Calculated properties

Calculations on orthorhombic LaNi2As2 in Fmmm with r²SCAN yield a volume of 17.3 Å³ per atom.

With PET-OMat-S (machine-learned potential), we obtain for rhombohedral BaCuGa2 in R-3m a volume of 24.3 Å³ per atom.

Calculations on orthorhombic TaNb2W2Mo in Amm2 with GAM yield a volume of 16.9 Å³ per atom.

Calculations on hexagonal MoReSi in P-62m with r²SCAN yield a volume of 14.1 Å³ per atom.

Calculations on cubic VGe in P213 with LAK yield a volume of 14.6 Å³ per atom.

With MACE-MPA-0 (machine-learned potential), we obtain for tetragonal Pt2NiAl in P4/mmm a volume of 13.9 Å³ per atom.

With BLYP+D3(BJ)+SOC, we obtain for rhombohedral SbAsN6 in R3 a volume of 12.0 Å³ per atom.

With r²SCAN, we obtain for tetragonal PbO2 in I41/amd (-1.5% biaxial strain in the (100) plane) a volume of 15.7 Å³ per atom. As measured, unstrained PbO2 (P42/mnm) has a volume of 13.88 Å³/atom (diffraction).